Calculated properties

When tetragonal LiRbSe2Zn (space group I-4m2) is calculated with GGA-PBEsol, the shear modulus (Hill average) is 17.85 GPa, the Young's modulus (Hill average) is 44.29 GPa, the elastic constant C11 is 68.62 GPa, the elastic constant C12 is 9.32 GPa and the elastic constant C13 is 15.01 GPa.

When trigonal AgCl6CsSn (space group P312) is calculated with PET-MAD-S 1.6 (machine-learned potential), the formation energy is -1.33 eV/atom.

When rhombohedral Ag2AuNi (space group R3m) is calculated with GGA-PBEsol, the density is 12.84 g/cm³, the mean distance to the nearest neighbour is 2.680 Å, the lattice constant a is 2.801 Å, the lattice constant c is 26.91 Å and the mean distance from the Ni site to its 12 nearest neighbours is 2.721 Å.

When tetragonal AgCaO4P (space group I-4) is calculated with GGA-PBEsol (remark: without LO-TO splitting), the highest zone-center phonon is 985 cm-1.

We ran HSE on RbSbF6 (space group Fm-3m) and found that its calculated smallest direct gap is 7.934 eV.

When orthorhombic Ca3Cl3P (space group Cmmm) is calculated with r²SCAN, the static dielectric constant is 9.3.

When MgZnSe2 (space group P-4m2) (at 6 GPa) is calculated with r²SCAN, the change in volume is -8.253 %.

We ran mBJ on monoclinic AlAsGa3Sb3 (space group Pm) and found that its hole mass (harmonic mean over directions) is 0.141 m_e.

When monoclinic Ag2K2S4Th (space group C2/m) (+1.6% [100] uniaxial strain, lateral dimensions fixed) is calculated with HSE, the calculated band gap is 2.43 eV.

When monoclinic Hf2Mo2SSe5Te2 (space group Pm) is calculated with r2SCAN+SOC (remark: doubtful: it includes the strain energy of another functional's geometry), the energy of mixing from Mo4SSe5Te2 and Hf4SSe5Te2 in the Pm structure is 87.23 meV/atom.

When Ag4EuSb2 (R-3m) is measured, the volume is 22.72 Å³/atom (295 K, diffraction). When rhombohedral Ag4EuSb2 (space group R-3m) is calculated with HSE, the volume is 23.4 Å³/atom.

When monoclinic Hg3Se3TeZn (space group Pm) is calculated with r²SCAN, the formation energy is -0.35 eV/atom.

We ran r2SCAN+SOC on rhombohedral AlMo3Zr2 (space group R-3m) and found that its calculated band gap is 0.00 eV.

We ran r²SCAN on orthorhombic NiPdTi5V (space group Pmm2) ((100) biaxial strain, ε = +3%) and found that its longest distance from Ti to its first shell of neighbours is 3.123 Å and its strain normal to the (100) plane is -2.503 %.

When cubic CuLiS (space group F-43m) is calculated with GGA-PBEsol, the electron effective mass is 0.20 m_e.

We ran AM05 on AgSnGaF6 (space group P312) (at 15 GPa) and found that its volume is 12.5 Å³/atom.

We ran HSE on trigonal Al3AsGa5N7 (space group P3m1) (remark: doubtful: it includes the strain energy of another functional's geometry) and found that its formation energy is -0.69 eV/atom.

As measured, unstrained AgAlTe2 (chalcopyrite, I-42d) has a band gap of 2.27 eV (direct). When chalcopyrite AgAlTe2 (uniaxial [110] strain of +0.8%) is calculated with GGA-PBEsol, the calculated band gap is 1.09 eV.

In experiments on unstrained SeZn (F-43m), the band gap is 2.58 eV (298 K). When zinc-blende SeZn (uniaxial [111] strain of +1.5%) is calculated with GGA-PBEsol, the calculated smallest direct gap is 1.160 eV.

We ran r²SCAN on MgZn4SeTe4 (space group R3m) (remark: doubtful) and found that its static dielectric constant is 10.0.

When In4Al2NSb2As3 (space group Pm) is calculated with r2SCAN+D4 (remark: doubtful: it includes the strain energy of another functional's geometry), the formation energy is -0.21 eV/atom.

We ran HSE on rhombohedral Br6Li2PTl (space group R-3) and found that its calculated smallest direct gap is 2.938 eV.

When HfSeTe (space group F-43m) is calculated with PET-OMAD-S (machine-learned potential), the longitudinal speed of sound in a polycrystal is 2.855 km/s, the transverse speed of sound in a polycrystal is 1.633 km/s and the elastic Debye temperature is 179.2 K.

We ran GGA-PBEsol on MoVIr2 (space group P4/mmm) and found that its lowest optical phonon at the zone centre (negative if imaginary) is 93.93 cm⁻¹, its resistivity from phonons at 300 K (in the basal plane) is 14.32 μΩ cm, its resistivity from phonons at 300 K (along c) is 20.13 μΩ cm, its electron-phonon coupling constant λ is 0.768 and its electrons' mean free path at 300 K is 4.878 nm.